First-principles data

According to vdW-DF-C09, MoReS2Te2 [P-6m2] has a density of electronic states g(E) within roughly 0.2 eV on either side of the Fermi level of 0.307 states/eV per atom.
At the PBE level, HfGeZr2O8 [#1] (uniaxial strain ∥ [100]: +1.5%) shows a theoretical VBM–CBM gap of 3.91 eV.
According to SevenNet-0 (machine-learned potential), Li2IrReO6 [#146] ((0001) plane strained biaxially by +1%) has a mean atomic volume of 10.3 Å3/atom.
At the PET-OMat-S (machine-learned potential) level, Al2O3 [Pna21] (+1.2% biaxial strain in the (010) plane) shows a mean atomic volume of 9.4 Å3/atom. Experimentally, unstrained Al2O3 (Pna21) has a volume of 9.03 Å³/atom (diffraction).
At the PBEsol level, GaLu3O6 [Cm] (remark: without LO-TO splitting) shows a highest Γ-point phonon frequency of 671 1/cm.
According to PBE, CdCo3O4 [#156] has a mean atomic volume of 12.9 Å3/atom.
According to Stillinger-Weber (force field), Cd2HgZn3Te6 [#156] (ordered P3m1 structure with 10% unlike-atom pairs) has a mean atomic volume of 31.0 Å3/atom.
According to r2SCAN, WMo [#65] (+2% biaxial (100) strain at constant perpendicular cell length) has a density of states at the Fermi energy of 0.467 states/eV per atom and a Fermi velocity averaged over the Fermi surface of 8.117 10⁵ m/s.
At the PBE0 level, matlockite (PbFCl) [P4/nmm] (at 6 GPa) shows a theoretical VBM–CBM gap of 5.16 eV. In experiments on PbFCl (P4/nmm) at ambient pressure, the band gap is 5.2 eV (single crystal, reflection spectroscopy).
According to r2SCAN, rutile titanium dioxide ((001) plane strained biaxially by +1.5%) (remark: without LO-TO splitting) has a highest Γ-point phonon frequency of 785 1/cm. When unstrained TiO2 (rutile, P42/mnm) is measured, the highest zone-centre phonon is 826 cm⁻¹ (single crystal, B2g mode).
According to r2SCAN, ZrSSe [P63mc] (remark: doubtful) has a density of electronic states g(E) within roughly 0.2 eV on either side of the Fermi level of 0.084 states/eV per atom.
According to PBE, a nanosheet of HfTaSe4 (uniaxial ΔL/L_0 = +2% along the in-plane direction orthogonal to a shortest lattice vector) has a work function of 4.84 eV.